According to GW (G0W0@PBEsol), SnGeS2 (Cmc2_1) has a computed band gap of 0.8 eV. According to PET-OMat-S (machine-learned potential), Pb4MnFeSe4Te2 (P3m1) (1/1 superlattice) has a G_Hill of 19.32 GPa, a Hill-averaged Young's modulus of 50.81 GPa, an elastic constant C11 of 63.99 GPa, an elastic constant C12 of 30.87 GPa, an elastic constant C13 of 37.93 GPa and an elastic constant C33 of 74.09 GPa. At the DFT-PBEsol level, Al2LaYO6 (R-3) (2/2 superlattice) shows a formation energy of -3.4 eV per atom. According to DFT (LDA), a sheet of TaS2 (two layers, parallel, S over Ta) has an E_vac − EF of 5.3 eV. At the DFT-PBEsol level, CdHgZn2Se2Te2 (Pmm2) (2/2 superlattice) shows a ρ_calc of 6.353 g/cm^3, a mean nearest-neighbour distance of 2.563 Å, a length of lattice vector a of 4.265 Å, a b of 17.23 Å, a c lattice constant of 6.097 Å and an average distance between Cd and its 4 nearest neighbours of 2.704 Å. At the DFT-PBEsol level, Co2Pt2CuNi (Pmm2) (1/1 superlattice) shows an average distance between Cu and its 12 nearest neighbours of 2.598 Å. According to PBE+D3(BJ), a sheet of tungsten disulphide (bilayer, 180° twist, S above a hollow site) has an adhesion energy between the two layers of 0.488 J/m². According to DFT-PBE, RuIr (P4/mmm) (3/3 superlattice) has a cell volume per atom of 14 A^3/atom. According to DFT-r2SCAN, alpha-ThSi2-type lanthanum disilicide has a cell volume per atom of 22 A^3/atom. According to MACE-MPA-0 (machine-learned potential), LaScLu2O6 (P3m1) (1/1 superlattice) has a cell volume per atom of 13 A^3/atom. According to PBE+D3, Al2PBr (Pmn21) has a me* of 0.97 m0. At the MACE-MPA-0 (machine-learned potential) level, hexagonal lanthanum(III) bromide shows a formation energy of -2.2 eV per atom. Measurements on it find a formation enthalpy of -2.351 eV/atom (powder, 298.15 K, solution calorimetry in HCl). According to DFT (LDA), PdPtGeSi (Pmn2_1) (2/2 superlattice) (remark: doubtful: it includes the strain energy of another functional's geometry) has a formation energy of -0.6 eV per atom. According to DFT-PBE, SrLaGe4 (P6/mmm) (2/2 superlattice) (remark: doubtful: it includes the strain energy of another functional's geometry) has a formation energy of -0.5 eV per atom. According to PET-OMat-S (machine-learned potential), Li2ClBr (Pmc21) has a cell volume per atom of 23 A^3/atom. According to DFT-PBE, InAl2N3 (Imm2) (remark: doubtful) has a directionally averaged hole effective mass (harmonic mean) of 1.345 m0. According to DFT (LDA), SnGeSe4 (P-3m1) (1/1 superlattice) has an electronic DOS in a window of about ±0.4 eV centered on the Fermi energy of 0.258 states/eV per atom. According to rev-vdW-DF2, a sheet of tungsten telluride (two monolayers stacked with a 180° twist, tellurium above tungsten) has an electron affinity χ of 3.8 eV. At the DFT-PBE level, TiNbRu4Al2 (P4/mmm) (1/1 superlattice) shows a ρ_calc of 8.577 g/cm^3, a mean nearest-neighbour distance of 2.646 Å, a length of lattice vector a of 3.089 Å, a c lattice constant of 12.16 Å, an average distance between Nb and its 8 nearest neighbours of 2.682 Å and an average distance between Ti and its 8 nearest neighbours of 2.666 Å. According to PBE+D3(BJ), a sheet of Ce2TeI2 (2L, parallel, top-layer I over bottom-layer Te) has a net magnetic moment μ of 0.5 μB per atom. At the rSCAN level, MoWGe2Si2 (Cmmm) (1 + 1 superlattice) shows an electronic DOS in a window of about ±0.4 eV centered on the Fermi energy of 0.156 states/eV per atom. According to rVV10, a sheet of InGaS2 (bilayer, 180° twist, S above a hollow site) (remark: doubtful) has an ionization energy of 6.4 eV. According to DFT-PBEsol, HfZrO4 (Pc) has a directionally averaged hole effective mass (harmonic mean) of 2.401 m0. According to r2SCAN+D3(BJ), In3GaTe2S2 (P3m1) has a ρ_calc of 5.122 g/cm^3, a mean nearest-neighbour distance of 2.631 Å, a length of lattice vector a of 4.027 Å, a c lattice constant of 16.93 Å and an average distance between S and its 3 nearest neighbours of 2.524 Å.